Benchmark for C4H12I4PtS2 (P21/c)

### Volume
| source | value | notes |
|---|---|---|
| r²SCAN+rVV10 | 15.06 Å³/atom | calculated |
| experiment | 16.09 Å³/atom | 293 K, diffraction |